Calculations on Br6 Ca1 Pd1 (space group R-3) with PET-MAD-S 1.6 (machine-learned potential) yield a C$_{44}$ of 14.76 GPa, a VRH Poisson's ratio of 0.305, a longitudinal sound velocity v$_{l}$ (polycrystalline) of 3.116 km s⁻¹, a polycrystalline shear wave velocity of 1.651 km s⁻¹ and a Θ$_{D}$ (elastic) of 179.3 K.
With PET-OMat-S (machine-learned potential), we obtain for C2 Si1 Ti1 (space group P3m1) an E$_{form}$ of -0.11 eV/atom.
Calculations on ScGaN2 (space group P4/mmm) (-0.5% biaxial strain in the (100) plane) with GGA-PBE yield a mean atomic volume of 10.7 A^3/atom.
Calculations on ordered Hf$_{0.5}$Zr$_{0.5}$O$_{2}$ (space group P-4m2) (applied [001]–[110] shear of +1.5%) with GW (G0W0 from PBE) yield a theoretical E$_{g}$^dir of 6.019 eV.
With PW91, we obtain for ordered Sn$_{0.75}$Si$_{0.25}$O$_{2}$ (space group C2/m) (in the unit cell of Sn$_{3}$GeO$_{8}$) a theoretical E$_{g}$^dir of 0.459 eV.
With r²SCAN, we obtain for a sheet of MgAl2H8 a lowest q = 0 optical phonon frequency ν$_{opt}$ (minus sign if imaginary) of -242.1 cm⁻¹.
Calculations on Cu2 Ge1 O4 Pb1 (space group P-3m1) with MACE-MPA-0 (machine-learned potential) yield a mean atomic volume of 14.3 A^3/atom.
Calculations on ordered Ba$_{0.5}$Ca$_{0.5}$GaBi (space group P2/m) (uniaxially strained by +1.2% along [100]) with PET-MAD-S 1.6 (machine-learned potential) yield a mean atomic volume of 31.7 A^3/atom.
With GGA-PBEsol, we obtain for ordered Ga$_{0.5}$Al$_{1.5}$O$_{3}$ (space group R3) (uniaxially strained by +2% along [0001]) (remark: doubtful) a directionally averaged hole effective mass (harmonic mean) of 1.838 m0.
Calculations on O6 Sn1 Sr2 Zr1 (space group P4/mmm) with GGA-PBE yield a theoretical energy band gap of 2.48 eV.
With GGA-PBEsol, we obtain for Ge4Si (space group Imma) (-1% biaxial strain in the (010) plane) a theoretical E$_{g}$^dir of 0.263 eV. Experimentally, Si0.2Ge0.8 (hexagonal (lonsdaleite, 2H) random alloy, P63/mmc) has a band gap of 0.57 eV (nanostructure, 4 K, photoluminescence).
With PBE+D3, we obtain for cubic tripotassium antimonide (at 3 gigapascals) a theoretical energy band gap of 1.51 eV. When K3Sb (cubic, Fm-3m) is measured, the band gap is 1.4 eV (p-type).
With GGA-PBEsol, we obtain for SnSiC2 (space group P3m1) a mean atomic volume of 13.0 A^3/atom.
With HSE06@PBE, we obtain for BaSrHfZrO6 (space group F-43m) (+2% biaxial strain in the (001) plane) a theoretical E$_{g}$^dir of 5.093 eV.
Calculations on CuInSe2 (space group C2/m) with GGA-PBE yield a ρ$_{calc}$ of 6.660 g/cc, a mean nearest-neighbour distance of 2.642 angstrom, an a-axis lattice constant of 6.902 angstrom, a b-axis lattice constant of 3.847 angstrom, a unit-cell parameter c of 6.780 angstrom and a β (conventional cell) of 111.3 degrees. Experimentally, CuInSe2 (chalcopyrite, I-42d) has a density of 5.77 g/cm³.
With GGA-PBEsol, we obtain for Ge2 Si3 Sn1 (space group P3m1) ((0001)-plane biaxial strain: -0.5%) a lowest q = 0 optical phonon frequency ν$_{opt}$ (minus sign if imaginary) of 52.69 cm⁻¹.